- alpha-beryllium oxide, +3% strain applied along the [0001] axis: SevenNet-l3i5 (machine-learned potential) volume 7.1 Å³ per atom [expt.: unstrained BeO (P63mc): volume 6.90 Å³/atom (diffraction)]
- ordered Cd0.2Zn0.8Se [I-4m2]: r2SCAN calculated band gap 1.65 eV [expt.: Cd0.2Zn0.8Se (alloy, zincblende, F-43m): band gap 2.37 eV (film, 300 K, spectroscopic ellipsometry)]